Calculated properties

PW91 gives chalcopyrite copper gallium ditelluride (-0.8% biaxial strain parallel to (001)) a calculated smallest direct gap of 0.161 eV. In experiments on unstrained CuGaTe2 (I-42d), the band gap is 1.24 eV (at about 300 K).

EAM (force field) predicts that PdPt<sub>3</sub> [Pmmm] (remark: without LO-TO splitting) has a highest zone-center phonon frequency of 183 cm⁻¹.

LDA predicts that Bi<sub>2</sub>InGaO<sub>6</sub> [P-3m1] has a volume of 14.3 Å³ per atom.

r2SCAN predicts that Al<sub>6</sub>N<sub>5</sub>P [Cm] (-1% biaxial strain parallel to (001)) (remark: doubtful) has a hole mass (harmonic mean over directions) of 0.398 m_e.

PBE predicts that Sb2O3 [Fdd2] has a calculated band gap of 3.46 eV. As measured, Sb2O3 (Fd-3m) has an optical gap of 4.0 eV (roughly, for indirect transitions, at an unstated temperature, by optical measurements).

PET-OMat-S (machine-learned potential) gives TaTiN<sub>2</sub> [Imm2] a bulk modulus of 298 GPa.

r2SCAN gives WMoS6 [P4/mmm] a volume of 25.3 Å³ per atom.

MACE-MPA-0 (machine-learned potential) gives PbSi<sub>3</sub>Ge<sub>4</sub> [P3m1] (-4.5% biaxial strain parallel to (0001)) a volume of 22.9 Å³ per atom.

PBEsol predicts that cubic perovskite BaMoO3 [Pm-3m] has a Poisson's ratio (Hill average) of 0.291, a longitudinal speed of sound in a polycrystal of 6.765 km/s, a transverse speed of sound in a polycrystal of 3.674 km/s and an elastic Debye temperature of 519.8 K.

mBJ predicts that Pb<sub>2</sub>TiSnO<sub>6</sub> [Fm-3m] has a calculated smallest direct gap of 3.231 eV.

rigid-ion Morse (force field) predicts that scandium orthoaluminate perovskite [Pnma] (+0.75% biaxial strain parallel to (010)) has an energy relative to the unstrained cell of 1.388 meV/atom and a mean in-plane stress, positive in tension of 3.070 GPa.

PBEsol predicts that α-HMnO<sub>2</sub> (starting space group: Pmc21) (remark: not the ground state) has a largest spin moment on one atom of 3.675 μB and an energy relative to the P21/c structure of 2.44 meV/atom.

HSE06@PBE predicts that a sheet of GaS has an ionization potential of 6.77 eV.

PET-OMat-S (machine-learned potential) gives SnCdGe<sub>2</sub>As<sub>4</sub> [Cm] a formation energy of 0.15 eV per atom.

MACE-MPA-0 (machine-learned potential) predicts that strontium hafnium oxide [P4/mbm] has an energy relative to the I4/mcm structure of 6.67 meV/atom.

HSE06@PBE gives NaH<sub>2</sub>N [I-4] (at 2 GPa) a calculated band gap of 3.63 eV.

PBEsol gives silver tantalate [R-3c] a volume of 12.0 Å³ per atom. In the lab, AgTaO3 (R3c) shows a volume of 12.10 Å³/atom (diffraction).

rigid-ion Morse (force field) gives BaSrZr<sub>2</sub>O<sub>6</sub> [Pmm2] (remark: doubtful) a shear modulus (Hill average) of 101.7 GPa, a Young's modulus (Hill average) of 257.0 GPa, a Poisson's ratio (Hill average) of 0.263, a longitudinal speed of sound in a polycrystal of 7.429 km/s, a transverse speed of sound in a polycrystal of 4.212 km/s and an elastic Debye temperature of 570.8 K.

PET-OMat-S+D3(BJ) (machine-learned potential) predicts that Zn2Sc2S5 [P-3m1] (remark: without LO-TO splitting) has a highest zone-center phonon frequency of 378 cm⁻¹.

PET-OMAD-S (machine-learned potential) gives Ga4PN3 [P-43m] a bulk modulus of 141 GPa.

PBE gives Fe<sub>4</sub>GaAlB<sub>4</sub> [Cmmm] (FM state) a lattice constant a of 2.930 Å, a lattice constant b of 11.01 Å, a lattice constant c of 5.724 Å, a density of 6.533 g/cm³ and a mean distance to the nearest neighbour of 2.010 Å.

LDA predicts that GeSi<sub>5</sub>C<sub>2</sub> [Pmm2] (-0.5% biaxial strain parallel to (001)) has a density of states within about 0.2 eV of the Fermi level of 0.103 states/eV per atom.

PBE gives GeSiO<sub>4</sub> [Cmmm] (+1% biaxial strain parallel to (100)) a lattice constant a of 6.105 Å, a lattice constant b of 6.264 Å, a lattice constant c of 2.829 Å, a density of 5.057 g/cm³, a mean distance to the nearest neighbour of 1.830 Å and a shortest distance from O to its first shell of neighbours of 1.816 Å.

PBE gives L12 Fe<sub>3</sub>Pd [Pm-3m] (at 3 GPa, starting from the P4/mmm structure) a density of states within about 0.2 eV of the Fermi level of 1.097 states/eV per atom, a mean Fermi velocity of 2.850 10⁵ m/s, a spin polarisation near the Fermi level of -75.29 %, a largest spin moment on one atom of 2.699 μB and an enthalpy relative to the Pm-3m structure of 0.01 meV/atom.